BEEF-vdW run on AlB2-type CrB₂, +1.5% (0001) biaxial strain (remark: doubtful) finished: lowest optical phonon frequency at Γ (imaginary shown as negative) = 421.8 cm-1
LDA run on TlAuSe [Cmcm], in the unit cell of KAuSe (remark: doubtful: it relaxed to a cell whose proportions differ from the given one's by over 8%) finished: electron effective mass = 0.19 m0
MACE-MPA-0 (machine-learned potential) run on PdFe₅B₂ [Immm] finished: bulk modulus = 166 GPa
r2SCAN run on PdAgZnCd [F4̄3m] finished: elastic stiffness constant C44 = 45.37 GPa, polycrystalline Poisson's ratio ν (Hill average) = 0.430
PBEsol run on RuTiTaO₆ [P4₂nm], -1.5% (001) biaxial strain finished: cell volume per atom = 10.7 A^3/atom
r2SCAN+D3(BJ) run on Cl [Cmce] finished: computed E_g = 2.72 eV
rev-vdW-DF2 run on NbPt2S4Se2 [C2/m], at 4.5 GPa finished: cell volume per atom = 18.6 A^3/atom
PBEsol run on NiH3 [R-3c] finished: cell volume per atom = 5.9 A^3/atom
LDA run on Mn3Sn [P63/mmc] finished: density of states within about 0.2 eV of the Fermi energy = 1.421 states/eV per atom, spin polarization ratio near the Fermi energy = 66.02 %, maximum local spin moment = 1.365 Bohr magnetons, E_MCA (positive: easy axis, negative: easy plane) = -0.139 meV/atom, MAE per unit volume (positive for easy-axis anisotropy) = -1.751 MJ/m³, orbital magnetic moment μ_L of the most magnetic species = 0.006 Bohr magnetons [measured: ordered moment 3 μB (for Mn, by neutron diffraction)]
r2SCAN+D3(BJ) run on C18H8N4O2 [C2/m], at 2 GPa (remark: doubtful) finished: electron effective mass = 1.30 m0
r2SCAN run on SrBaZrVO₆ [F4̄3m] finished: a-axis lattice constant = 8.062 Å, density = 5.870 g/cm3, mean nearest-neighbour distance = 2.137 Å
PBEsol run on FeNi₃Cu₄ [I4/mmm], pressurized to 15 GPa finished: cell volume per atom = 10.3 A^3/atom
r2SCAN run on CoNiV₄Se₈ [P1̄], pressurized to 15 GPa finished: cell volume per atom = 15.1 A^3/atom
rVV10 run on Te₄As₃PSe₂ [Cm] finished: density = 5.567 g/cm3, mean nearest-neighbour distance = 2.723 Å, a-axis lattice constant = 19.77 Å, b = 4.014 Å, lattice parameter c = 6.998 Å, interaxial angle β in the conventional cell = 97.09 degrees
BEEF-vdW run on C10H9NO2 [P21] finished: cell volume per atom = 10.5 A^3/atom [measured: volume 9.85 Å³/atom (294 K, diffraction)]
PET-MAD-S 1.6 (machine-learned potential) run on KCN₅O₂ [Cc], -1% (001) biaxial strain finished: cell volume per atom = 14.0 A^3/atom